DFT results

| Formula | Space group | Case | Functional | Remark | Result | measured |
|---|---|---|---|---|---|---|
| Nb3Si2 | P4/mbm | at 5 GPa | SCAN | doubtful: the average over energy may be far from the value at the Fermi level itself, and can even change the other way | DOS near EF (about ±0.2 eV) 0.617 states/eV per atom | - |
| cubic CsPbBr3 | - | - | HSE06 | - | D_calc 4.546 g/cm^3; average nearest-neighbour interatomic distance 3.227 Å; cell parameter a 5.961 Å; minimum nearest-neighbour distance for Pb 2.980 Å | a = 5.874 Å (cubic perovskite); CsPbBr3 (orthorhombic, Pnma): density 4.86 g/cm³ |
| SrPbH2O2ClBr | P3m1 | +0.8% uniaxial strain along [11-20] | MS1 | - | orientationally averaged effective hole mass (harmonic average) 1.830 m₀; energy difference ΔE with respect to the unstrained lattice 0.115 meV atom⁻¹; uniaxial normal stress (compression negative) 0.336 GPa | - |
| ordered As2S0.5Se2.5 | C2/m | - | PET-OMat-S (machine-learned potential) | - | compression modulus 26 GPa | - |
| CoAu2AgIn | P3m1 | - | PBEsol+DMFT | - | calculated band gap 0.0 eV | - |
| HfO3 | Cmcm | -0.5% biaxial strain in the (010) plane | MS0 | - | median optical excitation energy 10.08 eV | - |
| Nb3Ga4 | Immm | - | PET-MAD-S 1.6 (machine-learned potential) | - | V/N 16 Å3/atom | - |
| Ta4CrW3N4 | I4mm | - | LAK | - | DOS near EF (about ±0.4 eV) 0.280 states/eV per atom | - |
| Cd2Mg5S4Se3 | R3m | - | PET-MAD-S 1.6+D3(BJ) (machine-learned potential) | without LO-TO splitting | highest optical phonon frequency at Γ 395 cm⁻¹ | - |
| MgY2 | I4/mmm | +1.5% biaxial strain in the (100) plane | HSE06 | - | V/N 30 Å3/atom | - |
| HgVS2 | Pmc21 | spins ferromagnetic | HISS | - | total magnetic moment per atom 0.3 μB per atom | - |
| Mo2Co5Ni | Amm2 | - | HSE06 | - | DOS near EF (about ±0.2 eV) 0.415 states/eV per atom; spin polarization near the Fermi level 53.95 %; largest on-site spin moment 1.499 Bohr magnetons | - |
| Ir5Ag | P4/mmm | - | LDA | - | V/N 14 Å3/atom | - |
| MgLaAlO4 | Aem2 | - | SCAN | doubtful | orientationally averaged effective hole mass (harmonic average) 1.539 m₀ | - |
| TaNb3As4Se4 | C2 | at 5 GPa | HSEsol | - | DOS near EF (about ±0.4 eV) 0.401 states/eV per atom | - |
| Cd3ZnS3Te | P3m1 | -2% uniaxial strain along [11-20] | CAM-B3LYP | - | calculated band gap 3.0 eV | - |
| C7H7ClO4 | P-1 | at 1 GPa | rVV10 | - | V/N 9 Å3/atom | C7H7ClO4 (P-1) at ambient pressure: volume 10.36 Å³/atom (120 K, diffraction) |
| Ga2Sc4N3P3 | P3m1 | - | HSEsol | - | V/N 18 Å3/atom | - |
| Pb4Sn3Se2Te5 | R3m | -2.25% biaxial strain in the (0001) plane, other dimensions held | r2SCAN | - | average nearest-neighbour interatomic distance 3.103 Å; minimum first-shell coordination distance d_min of Sn 2.984 Å; distance from tin to the furthest atom in its first coordination sphere 3.154 Å | - |
| Cs3TaO4 | I-42m | - | DD-RSH-CAM | - | calculated minimum direct energy gap 6.713 eV | - |
| Ba3SrRh2O9 | P-3m1 | - | HSE06 | - | largest on-site spin moment 1.190 Bohr magnetons | - |
| Zr4S5Se2Te | P3m1 | at 8 GPa | rMGGAC | doubtful: the average over energy may be far from the value at the Fermi level itself, and can even change the other way | DOS near EF (about ±0.4 eV) 0.340 states/eV per atom | - |
| Ni7Ag2 | P-62m | - | MACE-MPA-0 (machine-learned potential) | - | c44 15.31 GPa; VRH Poisson's ratio 0.440 | - |
| beta-SnS | Cmcm | +0.8% uniaxial strain along [010] | HSEsol | - | strong-absorption onset (α = 10 μm⁻¹) 1.572 eV; R at 589 nm 47.44 %; refractive index at a wavelength of 589 nm 4.999; extinction coefficient at 589 nm 1.434; refractive index at a wavelength of 193 nm 1.353; extinction coefficient at 193 nm 2.166 | unstrained SnS (orthorhombic): refractive index 3.6 (single crystal, infrared, extrapolated to zero wavelength, excluding lattice and free-carrier parts, infrared reflection) |
| IrCo3Ag | R3m | - | PBEsol | - | spin polarization near the Fermi level -33.48 %; largest on-site spin moment 1.682 Bohr magnetons | - |
| AgZn5 | P4/mmm | - | r2SCAN | - | compression modulus 92 GPa | - |
| TiAlV2Pd12 | I4/mmm | - | PBEsol | - | calculated band gap 0.0 eV | - |
| Co3PtN | P-4m2 | - | MACE-MPA-0 (machine-learned potential) | not the ground state | V/N 11 Å3/atom | - |
| BaPdO3 | P63/mmc | - | r2SCAN | - | me* 1.06 m₀ | - |
| Ti2HfIr2CoAl2 | P-4m2 | - | PBEsol | - | DOS near EF (about ±0.2 eV) 0.688 states/eV per atom; modulus of rigidity (Hill average) 62.91 GPa; Young's modulus (Voigt–Reuss–Hill average) 169.9 GPa; c11 272.1 GPa; c12 139.4 GPa; c13 174.8 GPa | - |
| K2H4CoS2O10 | P-1 | - | PBEsol | - | V/N 12 Å3/atom | - |
| Co7Ni3 | C2/m | - | PBEsol | - | V/N 10 Å3/atom | - |